Computed values

formula, symmetry, case, functional, remark, result, measured
orthorhombic CoRu2Si6, Immm, -, SCAN, -, theoretical band gap 0.0 eV, -
monoclinic TaNbV2O10, Pm, -, DFT-r2SCAN, -, unit-cell edge length a 3.781 Å; lattice parameter b 3.631 Å; unit cell dimension c 12.68 Å; calculated density 5.144 g cm⁻³; avg. NN distance rNN 1.816 Å; conventional unit cell angle β 96.75 °, -
rhombohedral WTi4C5, R-3m, [0001] axis strained uniaxially by +1.2%, GFN1-xTB (tight binding), -, elastic strain energy 1.460 meV per atom; applied uniaxial stress (σ > 0 for tension) 3.927 GPa, -
monoclinic Ta3VO10, Pm, -, DFT-PBE, -, d_min(V–first shell) 1.608 Å; longest V–neighbour distance in the first coordination sphere 1.761 Å, -
orthorhombic Ni3Fe, Pmmn, "+3% (001) biaxial strain, out-of-plane dimension fixed", WC, -, DOS within ~0.2 eV of EF 0.963 states/eV per atom; DOS spin polarization near EF -66.76 %; maximum local spin moment 2.953 μB, "unstrained Ni3Fe (Pm-3m): ordered moment 2.75 μB (for Fe, neutron diffraction)"
monoclinic CuBiS3, C2/m, 6 GPa, PET-OMAD-S (machine-learned potential), -, ΔH relative to R-3c -141.3 meV per atom, -
trigonal VHfTaSe6, P3m1, (0001) plane strained biaxially by +1.5%, PBE+D3(BJ), -, DOS within ~0.2 eV of EF 0.459 states/eV per atom; DOS spin polarization near EF 39.21 %; maximum local spin moment 1.230 μB; elastic strain energy 3.953 meV per atom; avg. in-plane stress (+ = tension) 1.960 GPa, -
ScInAl2O6, P-3m1, -, DFT-PBEsol, -, min. optical phonon freq. at Γ (imag. as negative) 110.0 cm-1, -
orthorhombic IrCuF8, Imm2, -, DFT-PBE, -, net magnetization 0.2 μB/atom, -
cubic InAl3As4, P-43m, [001] axis strained uniaxially by +0.75%, DFT-PBE, doubtful, average electronic part of the relative permittivity 10.86; polarization-averaged long-wavelength refractive index 3.295, -
tetragonal GaAl2PAs2, I-4m2, (001) plane strained biaxially by +2%, DFT-PBE, doubtful, εs 13, -
La2FeCoSi2, P-4m2, -0.5% biaxial strain in the (100) plane, DFT-PBE, -, DOS within ~0.2 eV of EF 0.520 states/eV per atom, -
orthorhombic MgCd2S3, Immm, -, DFT-PBEsol, -, mean atomic volume 19 Å³ per atom, -
monoclinic GeSi3O8, C2/m, "[001] axis strained by +2%, remaining dimensions unchanged", DFT (LDA), -, theoretical band gap 3.9 eV, -
tetragonal KInClBr, P4mm, (100) plane strained biaxially by -1%, DFT-PBE, -, mean atomic volume 29 Å³ per atom, -
Ca3La3Sn2, Pmmm, "-4.5% biaxial strain in the (001) plane, other dimensions held", DFT-PBEsol, -, DOS within ~0.2 eV of EF 0.970 states/eV per atom; elastic strain energy 44.14 meV per atom; avg. in-plane stress (+ = tension) -5.523 GPa, -
wurtzite AlN, P6_3mc, same cell size and shape as GaN, PBE+D3, -, average electronic part of the relative permittivity 4.803; polarization-averaged long-wavelength refractive index 2.192; extraordinary minus ordinary refractive index 0.057, "unstrained AlN (P63mc): electronic permittivity 4.6, refractive index 2.15 (at 413.3 nm)"
GeS, -, "nanosheet, ε_biax = +0.5% in plane", DFT-PBE, doubtful: it relaxed to a cell whose proportions differ from the given one's by over 8%, theoretical Eg (direct) 1.948 eV, -
fluorite-type CoSi2, Fm-3m, +1.2% uniaxial strain along [111], CHGNet 0.3.0 (machine-learned potential), -, elastic strain energy 0.483 meV per atom; applied uniaxial stress (σ > 0 for tension) 1.207 GPa, -
tetragonal Au2PdPbO4, I-4m2, -, DFT-PBEsol, -, mean atomic volume 14 Å³ per atom, -
monoclinic AlB2N2P, Cm, -, DFT (LDA), -, effective mass of electrons 0.56 mₑ, -
cubic YAl3N4, P-43m, -, DFT-r2SCAN, -, effective mass of electrons 0.27 mₑ, -
tetragonal MgLaYO4, I4mm, 6 GPa, DFT (LDA), -, theoretical Eg (direct) 2.679 eV, -
monoclinic Hf2W2N5, C2/m, -, DFT (LDA), -, DOS within ~0.2 eV of EF 0.206 states/eV per atom, -
tetragonal ScPbSe2I, I-4m2, -, MACE-MPA-0 (machine-learned potential), -, mean atomic volume 36 Å³ per atom, -
hexagonal WCoGe, P-62m, -, DFT-PBEsol, doubtful, DOS within ~0.2 eV of EF 1.169 states/eV per atom, -
cubic Ag3Sn, Fm-3m, -, DFT-PBEsol, -, mean atomic volume 18 Å³ per atom, Ag3Sn (Pmmn): volume 18.49 Å³/atom (diffraction)
NiPdGeSi, Pm, +2% biaxial strain in the (100) plane, DFT-PBEsol, -, longest Ni–neighbour distance in the first coordination sphere 2.897 Å; perpendicular strain ε⊥ along the (100) normal -1.802 %, -
delafossite LaCuO2, R-3m, (0001) plane strained biaxially by -0.75%, MACE-MPA-0 (machine-learned potential), -, mean atomic volume 18 Å³ per atom, unstrained LaCuO2 (R-3m): volume 18.10 Å³/atom (diffraction)
rhombohedral MgZn4S5, R3m, -, DFT (LDA), -, theoretical Eg (direct) 2.199 eV, -
orthorhombic PbGePBr, Pmn2_1, (010) plane strained biaxially by +1%, HSE06@PBE, -, theoretical band gap 1.0 eV, -
trigonal PbCd2Te3, P3m1, -, DFT-PBEsol, without LO-TO splitting, maximum zone-center phonon frequency (no LO-TO splitting) 148 cm-1, -